DFT results

We ran DFT (PBEsol) on NiB (No. 194) and found that its volume is 8.3 Å³ per atom. Experimentally, NiB (Cmcm) has a volume of 8.02 Å³/atom (diffraction). We ran DFT (PBEsol) on ordered Sc0.75Al0.25N (No. 123) and found that its volume is 10.6 Å³ per atom. When Ag2Cu3NiIn2 (No. 160) (pressurized to 3 GPa) is calculated with DFT (PBE), the volume is 15.4 Å³ per atom. We ran r2SCAN meta-GGA on rhombohedral Bi and found that its volume is 36.7 Å³ per atom. Experiment gives it a volume of 35.38 Å³/atom (diffraction). When Cd2SSe (Cm) (Cm order with 56% unlike pairs) is calculated with r2SCAN meta-GGA, the volume is 27.1 Å³ per atom. When Ir2PtRuSi4 (No. 6) is calculated with DFT-LDA, the volume is 13.8 Å³ per atom. When TbNiGe (Pnma) is calculated with DFT (PBE), the volume is 17.9 Å³ per atom. When Sr2SnTiO6 (No. 123) (P4/mmm before relaxation) is calculated with SevenNet-l3i5 (machine-learned potential), the volume is 13.1 Å³ per atom. When CaMgCl4 (No. 123) is calculated with DFT-LDA, the volume is 21.5 Å³ per atom. When PbSi5C6 (No. 157) is calculated with r2SCAN meta-GGA, the volume is 11.4 Å³ per atom. We ran GFN1-xTB (tight binding) on Ti3ReSe8 (P-6m2) (at 0.5 GPa) (remark: doubtful: it relaxed to a cell whose proportions differ from the given one's by over 8%) and found that its volume is 18.8 Å³ per atom. We ran GFN1-xTB (tight binding) on GeC (No. 156) and found that its volume is 12.4 Å³ per atom. When ScInAlN3 (No. 156) (+0.75% axial strain in the [11-20] direction) is calculated with DFT (PBEsol), the volume is 10.7 Å³ per atom. When half-Heusler LiZnP is calculated with r2SCAN+rVV10, the volume is 15.4 Å³ per atom. In experiments on LiZnP (F-43m), the volume is 16.08 Å³/atom (diffraction). We ran PET-OMAD-S (machine-learned potential) on ordered Na0.5Li0.5C (No. 44) (+2% equibiaxial strain in (010)) and found that its volume is 15.5 Å³ per atom. We ran r2SCAN meta-GGA on CoNi4Si10 (Immm) (-3% biaxial strain in the (100) plane) and found that its volume is 12.3 Å³ per atom. When ZrSiO4 (No. 65) is calculated with CHGNet 0.3.0 (machine-learned potential), the volume is 10.5 Å³ per atom. When ZrSiO4 (I41/amd) is measured, the volume is 10.91 Å³/atom (diffraction). We ran DFT (PBE) on Rb2PbZnBr6 (P4/mmm) (at 1.5 GPa) and found that its volume is 34.7 Å³ per atom. We ran SevenNet-l3i5 (machine-learned potential) on Zr3HfO8 (Pmm2) and found that its volume is 11.6 Å³ per atom. When FeCoB2 (Pmn21) (-1.5% biaxial strain in the (010) plane) is calculated with DFT (PBE), the volume is 7.8 Å³ per atom. When Pb3Si3N8 (Pm) is calculated with optB88-vdW, the volume is 14.2 Å³ per atom. We ran AM05 on CaCu5-type LaCu5 (P6/mmm) and found that its volume is 15.2 Å³ per atom. We ran PET-OMat-S (machine-learned potential) on KLaZr2Se6 (P4/mmm) (at 6 GPa) and found that its volume is 26.4 Å³ per atom. We ran DFT (PBE) on LiNiP2 (P21/c) and found that its volume is 14.1 Å³ per atom. When Pb3Zr2SnO9 (No. 6) is calculated with r2SCAN meta-GGA, the volume is 14.4 Å³ per atom. We ran DFT (PBEsol) on Si2CGe (No. 156) (-1% equibiaxial strain in (0001)) and found that its volume is 14.7 Å³ per atom. When ordered In0.75Ga0.25As0.25Sb0.75 (No. 25) is calculated with DFT (PBEsol), the volume is 31.5 Å³ per atom. We ran DFT (PBEsol) on WTi2VO8 (No. 6) and found that its volume is 10.4 Å³ per atom. When Zn7S4Se3 (R3m) is calculated with DFT (PBEsol), the volume is 20.6 Å³ per atom. When Sc2AlN3 (No. 164) (+3% axial strain in the [1-100] direction) is calculated with rSCAN, the volume is 10.5 Å³ per atom. When Rb3TiF7 (P4/mbm) (+1% biaxial strain in the (001) plane) is calculated with SevenNet-l3i5 (machine-learned potential), the volume is 19.1 Å³ per atom. Measurements on unstrained Rb3TiF7 (P4/mbm) find a volume of 18.28 Å³/atom (diffraction). When ordered Ga0.25Al0.75Sb (No. 24) is calculated with DFT-LDA, the volume is 28.6 Å³ per atom.